According to DFT-r2SCAN, RbAuI4O12 in No. 5 has a mean atomic volume of 17 A^3/atom. Measurements on it find a volume of 16.34 Å³/atom (293 K, diffraction).
At the DFT-r2SCAN level, intermetallic LuPdAu2 in No. 123 shows a density ρ of 15.31 g/cm³, an E_coh of 4.53 eV/atom and a DOS at the Fermi level of 0.485 per eV per atom.
At the r2SCAN+rVV10 level, CrMnTe2Cl in No. 160 shows a density ρ of 5.26 g/cm³ and an E_coh of 3.48 eV/atom.
At the DFT-r2SCAN level, intermetallic Y2Ni2Al in No. 71 shows a density ρ of 5.73 g/cm³, an E_hull (compound itself excluded from the hull) of -11 meV atom⁻¹, an E_coh of 4.75 eV/atom and a DOS at the Fermi level of 0.58 per eV per atom.